Calculated properties

tetragonal KLaHf2O6 (#123), on the lattice of KLaTi2O6 by hybrid DFT (HSE06) => calculated E_g 5.21 eV
trigonal Hf4NbS8Te2 (#156), +2% uniaxial strain along [11-20], other dimensions held by PBEsol+DMFT => calculated E_g 0.00 eV
triclinic C18H10Cl2O2S2 (#2), +1.5% uniaxial strain along [100] by DD-PBE0 => calculated E_g 2.95 eV [measured: unstrained C18H10Cl2O2S2 (P-1): optical gap 2.08 eV (295 K, optical spectroscopy)]
trigonal MnCr2O8 (#147), spins up-up-down by hybrid DFT (HSE06) => calculated E_g 2.85 eV
tetragonal Mn5SeTe4 (#119) by hybrid DFT (HSE06) (remark: not the ground state) => calculated E_g 1.65 eV
HfTiGe (P4/nmm) by PBEsol+DMFT => calculated E_g 0.00 eV
monoclinic C4H6 (#12), -2.25% biaxial strain in the (001) plane by HISS => calculated E_g 6.60 eV
rhombohedral Cd2Zn3Ga3 (#155), +3% biaxial strain in the (0001) plane, other dimensions held by hybrid DFT (HSE06) => calculated E_g 0.00 eV